Calculated properties

When LiBaSr₃B₃N₆ (space group R3̄m, #166) is calculated with PET-OMAD-S (machine-learned potential), the formation energy is -1.15 eV per atom.
We ran GFN1-xTB (tight binding) on a neutral C vacancy (site 2 of 2) in Si2CGe (space group Pmc21) (32-atom cell) and found that its density of states within about 0.4 eV of the Fermi level is 0.183 states/eV per atom.
In the lab, bulk GaTaO4 (P2/c) shows a band gap of 4.61 eV (powder, diffuse reflectance). When a (1 0 0) slab of gallium orthotantalate (GaTaO₄) (space group C2/m, #12) (film thickness 18.0 Å) is calculated with HSE03, the theoretical band gap is 2.99 eV.
When NbSn2S4Se2 (space group C2/m) is calculated with rev-vdW-DF2 (remark: doubtful: it includes the strain energy of another functional's geometry), the formation energy is -0.55 eV per atom.
We ran PBEsol+DMFT on a (1 0 0) slab of Ru₂Ir₃Co₂ (space group C2/m, #12) (film thickness 8.7 Å) and found that its largest lasting moment of a d shell in the paramagnet is 1.227 μB, its largest instantaneous moment of a d shell is 1.788 μB and its mass enhancement of the quasiparticles is 1.974.
When a Na_Hf center in hafnium germanate (HfGeO₄) (space group C2/c, #15) (substituted fraction x = 1/4) is calculated with LDA (remark: doubtful: it includes the strain energy of another functional's geometry), the substitution energy is 12.65 eV.
When LaSc₅Zn₄ (space group P4/mmm, #123) is calculated with HSE06 (remark: doubtful: it includes the strain energy of another functional's geometry), the formation energy is -0.30 eV per atom.
When Mn₂FePdNi₂ (space group P4mm, #99) is calculated with r2SCAN+rVV10, the density of states within about 0.2 eV of the Fermi level is 0.459 states/eV per atom, the spin polarisation near the Fermi level is -41.42 % and the largest spin moment on one atom is 3.967 μB.
We ran PBEsol on ordered Cs₀.₅Rb₀.₅SrSb (space group P4mm, #99) and found that its bulk modulus is 16 GPa.
When monoclinic Ba₂BiSbO₆ is calculated with rSCAN, the theoretical band gap is 2.24 eV.
We ran PET-MAD-S 1.6 (machine-learned potential) on La₄Pd₄ZnSn₃ (space group Pm, #6) and found that its volume is 23.9 Å³ per atom.
We ran BEEF-vdW on ScS (space group P63/mmc) and found that its density of states within about 0.4 eV of the Fermi level is 0.450 states/eV per atom.
We ran r²SCAN on a Br_S center in a sheet of HfSTe (8.33% Br substitution) and found that its density of states within about 0.4 eV of the Fermi level is 0.247 states/eV per atom.
When a (1 1 0) slab of WMo₂Cr (space group P4/mmm, #123) (film thickness 4.3 Å) is calculated with HSE06, the theoretical band gap is 0.00 eV.
When a (1 1 0) slab of Ca₂Ti₂SnO₈ (space group C2/m, #12) (film thickness 15.8 Å) is calculated with HSE06, the ionization energy is 7.18 eV.
We ran r²SCAN on TaW₂Mo₄ (space group Cm, #8) and found that its density of states within about 0.2 eV of the Fermi level is 0.428 states/eV per atom.
We ran MS-PBEl on Au substituting for Ag (11-fold site) in La2Ag3Cu2 (space group C2/m) (1 in 12) (remark: doubtful: it includes the strain energy of another functional's geometry) and found that its substitution energy is -0.80 eV.
We ran WC on La₃Rh₂In₂Ga (space group Amm2, #38) and found that its density of states within about 0.4 eV of the Fermi level is 0.738 states/eV per atom.
We ran r²SCAN on LiTaCoAl (space group F4̄3m, #216) and found that its volume is 12.8 Å³ per atom.
We ran AM05 on La₂Ag₃CuAl₄ (space group C222, #21) and found that its density of states within about 0.4 eV of the Fermi level is 0.628 states/eV per atom.
We ran LDA on Cs₂KMoBr₃Cl₃ (space group Fmm2, #42) and found that its theoretical band gap is 0.88 eV.
We ran HSEsol on a (1 1 0) slab of Rh₃Cu₇ (space group C2/m, #12) (film thickness 14.1 Å) and found that its density of states within about 0.2 eV of the Fermi level is 0.472 states/eV per atom.
When Ge2Bi2STe4 (space group R3m) is calculated with LDA, the theoretical widest gap near the Fermi level is 0.458 eV and the theoretical gap between filled and empty levels is 0.458 eV.
We ran HISS on a (1 0 1) slab of K₃OBr (space group P4/mbm, #127) (film thickness 10.6 Å) (remark: doubtful: it includes the strain energy of another functional's geometry) and found that its surface energy is 0.33 J/m².